We ran r²SCAN+U on Ca3Cu3O16P4 (P21/c) and found that its ΔH_f is -2.5 eV atom⁻¹.

Experimentally, AgP2 (P21/c) has a volume of 18.76 Å³/atom (diffraction). We ran r²SCAN on silver diphosphide (P21/c) and found that its volume is 19 A^3/atom.

We ran r²SCAN on Ba6Ca2O18Ru3Ta (Cm) and found that its m_e* (DOS) is 5.4 m0, its conduction band effective density of states N_c at 300 K is 3.1e+20 cm^-3, its energy of the next same-spin conduction band above the lowest conduction band is 0.02 eV, its effective hole mass is 11 m0, its density of states effective mass of holes is 7.3 m0 and its N_v at 300 K is 4.9e+20 cm^-3.

When LaPt2Zn (Pmmn) is calculated with r²SCAN, the mean La Bader volume is 21.3 Å3, the mean Pt Bader volume is 24.0 Å3 and the mean Zn Bader volume is 13.8 Å3.

We ran r²SCAN on La6RuRhIr2 (R3) and found that its bare Drude plasma energy is 2.67 eV, its minimum unscreened plasma energy over polarizations is 2.51 eV, its ħω of the lowest plasmon is 9.96 eV, its total solar absorptance of an opaque surface is 48 %, its daylight transmission at 10 nm thickness is 24 % and its hyperbolic spectral bandwidth Δ(ħω) is 0.00 eV.

When C15H15FN2OS (Cc) is calculated with r²SCAN+rVV10, the calculated electronic band gap is 2.6 eV.

We ran r²SCAN+rVV10 on InSe6Ta3 (P63/mcm) and found that its shear elastic modulus is 26.3 GPa, its modulus of elasticity is 62.1 GPa, its Poisson's ratio (μ) is 0.18, its density is 7.56 g/cm³, its bulk modulus (K) is 20.8 GPa and its universal anisotropy index A^U is 4.3.

When BaSn3Te4 (Cmmm) is calculated with r²SCAN+rVV10, the mean Ba Bader volume is 27.9 Å3, the mean Sn Bader volume is 27.1 Å3 and the mean Te Bader volume is 42.3 Å3.